Computed values

PBEsol predicts that SrThF6 [Fm-3m] has a Poisson's ratio (Hill average) of 0.340. PBEsol gives Al5 Ga2 Sb7 [R3m] an elastic constant C13 of 28.03 GPa, an elastic constant C33 of 103.6 GPa, an elastic constant C44 of 26.29 GPa, a Poisson's ratio (Hill average) of 0.265, a Vickers hardness (empirical estimate) of 4.483 GPa and a longitudinal speed of sound in a polycrystal of 4.487 km/s. PBEsol predicts that S1 Se1 Te1 Zn3 [Cm] ([001], [010] shear strain component = +3.38%) has an energy relative to the unstrained cell of 3.179 meV/atom and a shear stress of 1.316 GPa. LDA predicts that InAlAsSb [Pmm2] (-1.2% uniaxial strain along [010]) (remark: doubtful: the gap is so narrow that the bands may be crossed or inverted) has a calculated smallest direct gap of 0.052 eV. Experimentally, Ag1 Zr3 (P4/mmm) has a volume of 20.78 Å³/atom (diffraction). HISS gives Ag1 Zr3 [I4/mmm] a volume of 22 Å³ per atom. r2SCAN+D3(BJ) predicts that Br6 Cu2 Mo1 [R-3] (+1.2% equibiaxial strain in (0001)) has a lattice constant a of 6.646 Å, a lattice constant c of 18.41 Å, a density of 4.968 g/cm³, a mean distance to the nearest neighbour of 2.374 Å, a shortest distance from Mo to its first shell of neighbours of 2.572 Å and a longest distance from Mo to its first shell of neighbours of 2.572 Å. r2SCAN predicts that CoPtSi [F-43m] has an elastic constant C44 of 63.84 GPa, a Poisson's ratio (Hill average) of 0.333, a longitudinal speed of sound in a polycrystal of 5.379 km/s, a transverse speed of sound in a polycrystal of 2.690 km/s and an elastic Debye temperature of 376.3 K. PBEsol+U+SOC gives NiZrF6 [R-3] a net magnetic moment of 0.3 μB per atom. r2SCAN gives Hg5 S4 Se1 [I-4] (remark: without LO-TO splitting) a highest zone-center phonon frequency of 271 cm⁻¹. r2SCAN predicts that Ta2WTi [F-43m] (remark: without LO-TO splitting) has a highest zone-center phonon frequency of 228 cm⁻¹. r2SCAN predicts that Hf2Mo [P4/mmm] (on the lattice of Ta2Mo) has a density of states within about 0.2 eV of the Fermi level of 1.252 states/eV per atom, a Drude plasma energy (mean over directions) of 5.793 eV, a Drude plasma energy (in the basal plane) of 6.422 eV, a Drude plasma energy (along c) of 4.266 eV, a resistivity times mean free path, ρλ (mean over directions) of 6.541 10⁻¹⁶ Ω m² and a resistivity times mean free path, ρλ (in the basal plane) of 5.318 10⁻¹⁶ Ω m². B3PW91 predicts that inverse perovskite Ba3PbO has a calculated band gap of 0.0 eV. r2SCAN+D3(BJ) predicts that Al1 W1 [Pmma] has a volume of 15 Å³ per atom. PBEsol predicts that Cu2 Hf3 Rh1 [P4/mmm] has a density of states within about 0.2 eV of the Fermi level of 1.056 states/eV per atom, a shear modulus (Hill average) of 37.48 GPa, a Young's modulus (Hill average) of 104.1 GPa, an elastic constant C11 of 185.4 GPa, an elastic constant C12 of 157.6 GPa and an elastic constant C13 of 133.1 GPa. LDA gives Ga1 In1 S1 Se1 [P63mc] (remark: without LO-TO splitting) a highest zone-center phonon frequency of 314 cm⁻¹. N12 gives Ca3 Pb1 Se6 Sn2 [C2/m] (remark: doubtful: the gap is so narrow that the bands may be crossed or inverted) a calculated smallest direct gap of 0.066 eV.